Computed values

Nb3TaAs2Sb2 (space group Cm)
functional: r²SCAN
volume per atom: 19.3 A^3/atom

Tb2Ba3O5Cl2 (space group I4/mmm), (110) biaxial strain, ε = -1.2%
functional: GGA-PBEsol
strain along the (110) plane normal: 0.734 %

AlZr3O (space group Cmcm)
functional: HSE06
volume per atom: 17.1 A^3/atom

Be3N2 (space group P63/mmc), +3% biaxial strain in the (0001) plane
functional: PET-OMAD-S (machine-learned potential)
energy relative to the unstrained structure: 20.64 meV per atom
mean biaxial stress (tension positive): 15.24 GPa

Al3RhMg2 (space group R-3m), at 20 gigapascals
functional: r²SCAN
volume per atom: 14.4 A^3/atom

Cu3LiNaKP2 (space group R3m)
functional: PET-MAD-S 1.6+D3(BJ) (machine-learned potential)
bulk elastic modulus: 45 GPa

MoCaO4 (space group I41/a), at 16 gigapascals
functional: DSH
theoretical Eg (direct): 5.880 eV
experimental value: MoCaO4 (tetragonal scheelite, I41/a) at ambient pressure: band gap 4.5 eV (single crystal, optical absorption)

PtFr2F5 (space group P4/mmm)
functional: PET-MAD-S 1.6 (machine-learned potential)
volume per atom: 22.5 A^3/atom